Within r²SCAN, rhombohedral Sr3NiPtO6 [R-3c] is found to have a volume per atom of 13.5 A^3/atom.
Within r²SCAN, CsHSe [P4/nmm] is found to have a volume per atom of 29.6 A^3/atom.
Within r²SCAN, rhombohedral chromium(III) sulfate (Cr2(SO4)3) [R-3] is found to have a volume per atom of 12.4 A^3/atom. In experiments on it, the volume is 12.30 Å³/atom (diffraction).
Within r2SCAN+U, orthorhombic VSbO3 [Pnma] is found to have a volume per atom of 11.8 A^3/atom.
Within GGA-PBE, orthorhombic TaV2Co3Sb3 [Imm2] is found to have a volume per atom of 17.0 A^3/atom.
orthorhombic Y2PtAs [Cmcm] was studied in r2SCAN+rVV10, where its volume per atom equals 23.3 A^3/atom.
Within r²SCAN, D022 TaPd3 [I4/mmm] is found to have a volume per atom of 15.2 A^3/atom. When TaPd3 (I4/mmm) is measured, the volume is 15.01 Å³/atom (diffraction).
Within r²SCAN, monoclinic Cs3LuCl6 [P2_1/c] is found to have a volume per atom of 37.8 A^3/atom.
Within r²SCAN, cubic NiBe2 [Fd-3m] is found to have a volume per atom of 8.3 A^3/atom.
Within r²SCAN, rhombohedral Zn3Al2Se6 [R3] is found to have a volume per atom of 23.9 A^3/atom.
Mn3Fe2O6 [C2/m] was studied in r2SCAN+U, where its volume per atom equals 11.1 A^3/atom.
cubic Cs2MnPdF6 [Fm-3m] was studied in r2SCAN+U, where its volume per atom equals 16.4 A^3/atom.
tetragonal MnFe3Co [P4/mmm] was studied in r²SCAN, where its volume per atom equals 11.7 A^3/atom.
Within r²SCAN, trigonal potassium scandium tungstate (KScW2O8) [P-3m1] is found to have a volume per atom of 17.4 A^3/atom.
Within r2SCAN+rVV10, tetragonal CsAgWO4 [I-4] is found to have a volume per atom of 21.2 A^3/atom.
Within r²SCAN, rhombohedral K3Cr4S8 [R-3m] is found to have a volume per atom of 20.6 A^3/atom.